HSE06+D3(BJ) run on Ni2SeS3 (P-3m1), 2D form, 1L finished: calculated smallest direct gap = 1.524 eV
HSE12 run on scandium indium aluminum nitride Sc2InAlN4 (P4/mmm), (110) slab, slab thickness = 6.7 Å finished: calculated smallest direct gap = 1.718 eV
HSE06 run on cadmium zinc telluride Cd3Zn2Te5 (I-4m2) finished: calculated smallest direct gap = 1.660 eV [experimental value: Zn0.40Cd0.60Te (alloy, F-43m): band gap = 1.84 eV (film, 4.5 K, exciton photoluminescence plus binding energy)]
HISS run on MoSeTe (Imm2) finished: calculated smallest direct gap = 1.503 eV
r2SCAN run on TaVO5 (P4/n), (100) surface, 6.8 Å film finished: calculated smallest direct gap = 3.189 eV
r2SCAN+D3(BJ)-ATM run on Sc2InAl2N5 (Imm2) finished: calculated smallest direct gap = 1.900 eV
HSE06 run on BiSrBS4 (C2/m), (001) slab, slab thickness = 14.6 Å finished: calculated smallest direct gap = 2.897 eV
HSE06 run on lithium thallium zinc selenide LiTlZnSe2 (C2/m), (010) slab, slab thickness = 8.3 Å finished: calculated smallest direct gap = 2.748 eV
HISS run on FrLiMgTe2 (I-4m2) finished: calculated smallest direct gap = 3.439 eV
PBEsol run on magnesium cadmium oxide MgCdO2 (Pmmn) finished: calculated smallest direct gap = 1.638 eV
HSE12 run on magnesium lead tin selenide MgPb2SnSe4 (C2/m), (010) slab, slab thickness = 10.4 Å finished: calculated smallest direct gap = 1.049 eV
HISS run on BaSrCdPBi (Cmc2_1), (010) slab, slab thickness = 17.0 Å finished: calculated smallest direct gap = 0.424 eV
HISS run on Ta3O7F (Cmmm), (010) surface, 16.0 Å film finished: calculated smallest direct gap = 4.869 eV
HSE06 run on SrRbCl2Br (P4/mbm), (101) slab, slab thickness = 7.0 Å (remark: doubtful: the cells may differ in a second way, such as a distortion that only some of them made, so their differences needn't come from the stated change) finished: calculated smallest direct gap = 5.422 eV
PBEsol run on alpha-CuAlBr4 (P-42c), (101) surface, 10.0 Å film finished: calculated smallest direct gap = 2.547 eV [experimental value: bulk CuAlBr4 (P-42c): optical gap = 4.39 eV (powder, diffuse reflectance onset)]
HSE06 run on CdZn4S4Se (I-4m2), (100) surface, 7.8 Å film finished: calculated smallest direct gap = 3.023 eV
HSE06+D3 run on gallium selenide GaSe2 (P-1) finished: calculated smallest direct gap = 1.369 eV
HSE06 run on indium gallium aluminum arsenide InGaAl3As5 (Cm), (010) slab, slab thickness = 6.1 Å finished: calculated smallest direct gap = 1.316 eV
HSE06+D3(BJ) run on Bi4Sb2S2Te7 (P1), 2D form, 1L finished: calculated smallest direct gap = 1.519 eV
r2SCAN run on magnesium cadmium mercury telluride MgCd3HgTe5 (Cm), (010) slab, slab thickness = 9.2 Å finished: calculated smallest direct gap = 1.795 eV
HISS run on Zn3Be2SSe4 (Cm) finished: calculated smallest direct gap = 3.724 eV, harmonic mean of the directional hole effective masses = 0.391 m_0
HSE12 run on lithium barium gallium phosphide LiBaGaP2 (C2/m) finished: calculated smallest direct gap = 1.673 eV
HISS run on TlInF3 (C2/m), (010) surface, 4.4 Å film finished: calculated smallest direct gap = 4.838 eV
HSE06 run on calcium yttrium silver sulfide CaYAgS3 (P2_1/m), (001) slab, slab thickness = 8.8 Å finished: calculated smallest direct gap = 2.278 eV
HSE06 run on In4CdSb4S (R3m), (11-20) slab, slab thickness = 4.5 Å finished: calculated smallest direct gap = 1.996 eV
PBEsol run on rubidium nickel hydride Rb2NiH4 (I4/mmm), (100) slab, slab thickness = 5.9 Å finished: calculated smallest direct gap = 1.723 eV
HSE06 run on MgCd2Zn2S5 (Cm), (010) surface, 5.9 Å film finished: calculated smallest direct gap = 3.287 eV
optB86b-vdW run on W2S3Te (Cm), 2D form, 1L finished: calculated smallest direct gap = 1.599 eV
HSE06 run on CdZnSSe (Pm), (010) surface, 10.1 Å film finished: calculated smallest direct gap = 2.761 eV [experimental value: Cd0.5Zn0.5S0.5Se0.5 (wurtzite, P63mc): band gap = 2.43 eV (film, 300 K, optical transmission)]
HSEsol run on Sn2HfS3Se3 (R3), 2D form, 2-layer finished: calculated smallest direct gap = 1.495 eV
HSE06 run on GaAl3BAs5 (R3m), (11-20) surface, 5.8 Å film finished: calculated smallest direct gap = 0.457 eV
HISS run on Ag2GeSSe2 (Cmc2_1), (100) slab, slab thickness = 6.1 Å finished: calculated smallest direct gap = 2.644 eV